When InS (orthorhombic, Pnnm) is measured, the band gap is 1.9 eV. When InS in R3m is calculated with HSE06@PBE, the calculated bandgap is 1.30 eV.
We ran PBE+rVV10L on PbSiGe₂ in R3m (remark: doubtful: it includes the strain energy of another functional's geometry) and found that its ΔHf is 0.26 eV per atom.
When P on the S site (site 4 of 6) in Be₂Zn₆S₆TeSe in Pm (1 in 12) is calculated with PBEsol, the energy of substitution is 1.82 eV.
When ordered AlSb₀.₇₅As₀.₂₅ in P4̄3m is calculated with MACE-MPA-0 (machine-learned potential), the ΔHf is -0.22 eV per atom.
In the lab, AgCl (Fm-3m) shows a volume of 21.33 Å³/atom (diffraction). We ran PET-OMAD-S (machine-learned potential) on AgCl in F-43m and found that its cell volume per atom is 25.5 A^3/atom.
We ran r²SCAN on a neutral Sn monovacancy in ordered Sn₀.₂₅Si₀.₇₅ in C2 (32-atom cell, Si-rich) and found that its defect formation energy is 2.73 eV.
When AgReO₄(001) in I4₁/a (11.6 Å film) is calculated with PBE, the E_vac − E_CBM is 5.00 eV.
We ran optB88-vdW on ordered Hf₀.₅Zr₀.₅O₂(100) in I4̄m2 (8.0 Å film) and found that its IP is 6.99 eV.